| compound | symmetry | system | measured | theory | remark | result |
|---|---|---|---|---|---|---|
| face-centered cubic Au | - | at 8 GPa | - | PBE+D3(BJ) | - | density of states within about 0.2 eV of the Fermi level 0.277 states/eV per atom; mean Fermi velocity 13.64 10⁵ m/s |
| YSc$_{2}$In$_{2}$N$_{5}$ | Immm | -1% biaxial strain in the (100) plane | - | GGA-PBEsol | doubtful | hole mass (harmonic mean over directions) 0.413 m_e |
| NaLaTi$_{2}$O$_{6}$ | I$\bar{4}$2m | -1.2% biaxial strain in the (100) plane | - | GGA-PBE | - | energy relative to the unstrained cell 3.971 meV/atom; mean in-plane stress, positive in tension -4.300 GPa |
| ScTaO4 | I41/a | +1.12% shear strain between [110] and [001] | - | GGA-PBE | - | hole mass (harmonic mean over directions) 1.774 m_e; energy relative to the unstrained cell 0.006 meV/atom; shear stress 0.014 GPa |
| CuGaO$_{2}$ | P4/mmm | - | - | GGA-PBE | - | formation energy -0.79 eV per atom |
| Sn$_{2}$Hf$_{3}$Ge$_{5}$ | R3m | - | - | PET-OMAD-S (machine-learned potential) | - | lowest optical phonon at the zone centre (negative if imaginary) -26.07 cm⁻¹ |
| LiMnO2 | P2/c | at 4 GPa | - | PBE0 | - | calculated band gap 4.04 eV |
| NbTa$_{2}$Si$_{6}$ | C222 | - | - | MACE-MPA-0 (machine-learned potential) | - | shear modulus (Hill average) 154.3 GPa; Young's modulus (Hill average) 383.0 GPa |
| HfTiN$_{2}$ | P$\bar{6}$m2 | - | - | SCAN | doubtful | mean Fermi velocity 4.235 10⁵ m/s |
| NiAgCu$_{4}$ | Pm | - | - | GGA-PBE | - | formation energy 0.10 eV per atom |
| rhombohedral LaAlO$_{3}$ | - | +2% biaxial strain in the (11-20) plane | unstrained LaAlO3 (R-3c): band gap = 5.6 eV (single crystal, optical measurement) | LDA | - | calculated smallest direct gap 3.436 eV |
| MgIn | P4/mmm | +2% biaxial strain in the (110) plane | - | GGA-PBE | - | lowest optical phonon at the zone centre (negative if imaginary) 106.5 cm⁻¹ |
| YAl$_{3}$N$_{4}$ | Pm | - | - | WC | doubtful: it includes the strain energy of another functional's geometry | formation energy -1.36 eV per atom |
| SiO2 | P6222 | +1.6% biaxial strain in the (11-20) plane, other dimensions held | - | non-SCC DFTB (tight binding) | - | energy relative to the unstrained cell 6.956 meV/atom; mean in-plane stress, positive in tension 5.207 GPa |
| L10 PdAu | P4/mmm | - | - | EAM (force field) | - | volume 15.8 Å³ per atom |
| β-InSe | P6$_{3}$/mmc | - | highest zone-centre phonon = 226.7 cm⁻¹ (single crystal, Raman) | PBE+D3(BJ) | without LO-TO splitting | highest zone-center phonon frequency 224 cm⁻¹ |
| Hf2MnCo | P4/mmm | P4/mmm order with 67% unlike pairs | - | GGA-PBEsol | - | lattice constant a 3.087 Å; lattice constant c 6.274 Å; density 13.08 g/cm³; mean distance to the nearest neighbour 2.688 Å |
| MoAg | Cmmm | - | - | SCAN | - | density of states within about 0.2 eV of the Fermi level 0.642 states/eV per atom |
| Hf$_{2}$SnSiO$_{8}$ | I$\bar{4}$m2 | +3% biaxial strain in the (001) plane | - | GGA-PBEsol | - | energy relative to the unstrained cell 21.87 meV/atom; mean in-plane stress, positive in tension 9.221 GPa |
| LiAg$_{2}$ | Fd$\bar{3}$m | - | - | MACE-MPA-0 (machine-learned potential) | without LO-TO splitting | highest zone-center phonon frequency 222 cm⁻¹ |
| Na4SnO3 | Cc | - | - | WC | doubtful: it includes the strain energy of another functional's geometry | formation energy -1.40 eV per atom |
| GaN | P63/mmc | - | GaN (P63mc): band gap = 3.39 eV (300 K) | PBE0@PBE | - | calculated smallest direct gap 3.548 eV |
| ScCuH$_{2}$F$_{2}$ | R3m | - | - | revTPSS | doubtful: it includes the strain energy of another functional's geometry | formation energy -1.35 eV per atom |
| Pb2SeTe | P4/mmm | +1.5% uniaxial strain along [110] | - | GGA-PBE | doubtful: the gap is so narrow that the bands may be inverted | hole mass (harmonic mean over directions) 0.121 m_e |
| TiMoRu$_{2}$ | P4/mmm | - | - | PET-OMat-S (machine-learned potential) | - | volume 14.7 Å³ per atom |
| HfTi$_{3}$Si$_{4}$ | Pm | -4.5% biaxial strain in the (001) plane, other dimensions held | - | LDA | - | density of states within about 0.2 eV of the Fermi level 0.270 states/eV per atom; energy relative to the unstrained cell 81.70 meV/atom; mean in-plane stress, positive in tension -21.80 GPa |
| Hf$_{3}$Zr$_{2}$Si$_{4}$N | R3m | - | - | GGA-PBEsol | - | density of states within about 0.2 eV of the Fermi level 0.442 states/eV per atom |
| Hf$_{5}$P$_{5}$O$_{2}$ | C2/m | - | - | GGA-PBE | - | formation energy -1.52 eV per atom |
| ZrTaW$_{2}$N$_{4}$ | P2/m | at 2.5 GPa | - | GGA-PBE | - | density of states within about 0.2 eV of the Fermi level 0.511 states/eV per atom |
| NiClI | - | 2D slab | - | GGA-PBEsol | - | largest spin moment on one atom 1.317 μB |
| Ru3Ir2Co | C2/m | -1% biaxial strain in the (100) plane | - | GGA-PBEsol | - | density of states within about 0.2 eV of the Fermi level 1.007 states/eV per atom; spin polarisation near the Fermi level 0.69 %; energy relative to the unstrained cell 5.865 meV/atom; mean in-plane stress, positive in tension -7.310 GPa |
| cubic TiAl$_{3}$ | - | - | TiAl3 (I4/mmm): Poisson's ratio = 0.18; TiAl3 (I4/mmm): Debye temperature = 681 K (single crystal, 295 K, from elastic constants, ultrasonic velocities) | r²SCAN | - | Poisson's ratio (Hill average) 0.223; longitudinal speed of sound in a polycrystal 7.993 km/s; transverse speed of sound in a polycrystal 4.775 km/s; elastic Debye temperature 631.6 K |